Computed values

| Crystal | Space group | System | Theory | Remark | Result | measured |
|---|---|---|---|---|---|---|
| Sc8Pt4Cu2ZnCd | P2/m | -2.4% biaxial strain in the (001) plane, other dimensions held | DFT-r2SCAN | - | density of states within about 0.4 eV of the Fermi level 0.563 states/eV per atom; mean in-plane stress, positive in tension -7.360 GPa | - |
| trigonal TlSrO6I | No. 149 | under uniaxial strain of -1% in the [1-100] direction | DFT-HSE06 | - | mean transverse strain 0.390 % | - |
| hexagonal BTe3O3F15 | No. 176 | under biaxial strain of +3% in the (0001) plane | r²SCAN+D3(BJ) | - | electron effective mass 1.21 electron masses | - |
| triclinic C6H4F8N2O6 | No. 2 | - | PBE0-1/3+SOC | - | calculated band gap 8.1 eV | - |
| body-centered cubic argon | - | - | HISS | - | calculated smallest direct gap 11.06 eV | Ar (Fm-3m): band gap 14.2 eV (exciton series limit in absorption and reflection) |
| cubic hafnium nitride | No. 216 | - | vdW-DF-cx | - | density of states within about 0.2 eV of the Fermi level 0.321 states/eV per atom | - |
| hexagonal LiScO2 | No. 194 | - | DFT (LDA) | - | formation energy -3.1 eV per atom | - |
| monoclinic Nb2PtS6 | No. 12 | - | r²SCAN+D3(BJ) | - | volume 19 Å³ per atom | - |
| monoclinic C22H16N2 | No. 14 | external pressure of 1 GPa | HSE06+D3 | - | calculated smallest direct gap 2.869 eV | - |
| Ti4In2Sn5Ge | Cm | - | DFT-r2SCAN | - | density of states within about 0.4 eV of the Fermi level 0.456 states/eV per atom | - |
| Pd9AuSn2 | P-3m1 | on the lattice of Ni9AuSn2 | DFT-HSE06 | - | calculated band gap 0.0 eV | - |
| cubic RhFeMnGe | No. 216 | under biaxial strain of -2.4% in the (111) plane, other dimensions fixed | DFT-HSE06 | doubtful: the cells may be in different spin or electronic states, so their differences needn't come from the stated change | magnetic moment 1.5 μB per atom | - |
| Zr2CoN2 | I4/mmm | - | PBEsol+DMFT | - | largest lasting moment of a d shell in the paramagnet 0.478 μB; largest instantaneous moment of a d shell 1.440 μB; mass enhancement of the quasiparticles 2.009 | - |
| orthorhombic RuMnHf4 | No. 59 | - | PET-OMat-S (machine-learned potential) | - | lowest optical phonon at the zone centre (negative if imaginary) 48.75 cm⁻¹ | - |
| trigonal Al6N4PAs | No. 156 | - | DFT-r2SCAN | - | volume 14 Å³ per atom | - |
| Mg4ZnHgAs4 | P3m1 | -4.5% uniaxial strain along [0001] | DFT-HSE06 | - | volume 20 Å³ per atom | - |